Shear modulus: theory against experiment

hcp Ho: expt.: 26.7 GPa (low reliability); 26.3 GPa (hcp, 300 K) | calculated: vdW-DF-cx 27.7 GPa; r2SCAN+D3 31.3 GPa; DFT-PBE 28.2 GPa; LAK 31.3 GPa; DFT-r2SCAN 30.5 GPa
CsCl-type CsBr (Pm-3m): expt.: 8.9 GPa (CsCl type, single crystal, 286 K, Hill average of single-crystal constants, ultrasonic pulse) | calculated: DFT-HSE06 7.42 GPa; DFT-PBEsol 9.51 GPa; PBE+D3 8.76 GPa; PBE0 7.59 GPa; DFT (LDA) 12.21 GPa
Be (P63/mmc): expt.: 147 GPa | calculated: PBE0 166 GPa; DFT-PBE 158 GPa; DFT-HSE06 168 GPa; DFT-PBEsol 158.4 GPa; DFT (LDA) 168 GPa
proustite Ag3AsS3: expt.: 11 GPa (proustite, single crystal, 298 K, isotropic average) | calculated: DFT-HSE06 8 GPa
TiCr2AlC2 (P63/mmc): expt.: 133 GPa (ceramic) | calculated: MACE-MPA-0 (machine-learned potential) 137.3 GPa; DFT-r2SCAN 136 GPa; PET-OMat-S (machine-learned potential) 119.1 GPa; DFT-PBEsol 140.5 GPa
Cu3Sn (Cmcm): expt.: 46.7 GPa (by the pulse-echo method) | calculated: DFT-r2SCAN 48 GPa
GdAlO3 perovskite (Pnma): expt.: 120 GPa (perovskite, isotropic aggregate value) | calculated: DFT-r2SCAN 123 GPa; HSE06+D3 131 GPa; DFT (LDA) 121 GPa; DFT-PBEsol 115 GPa; DFT-HSE06 122 GPa
cubic perovskite CsCdF3 (Pm-3m): expt.: 28.04 GPa (cubic perovskite, 298 K, Hill average of single-crystal elastic constants, ultrasonic pulse); 28.5 GPa (single crystal) | calculated: DFT-PBEsol 26.51 GPa; DFT-PBE 23.51 GPa; DFT-r2SCAN 28.5 GPa; PET-OMAD-S (machine-learned potential) 25.78 GPa; PBE+U 24.04 GPa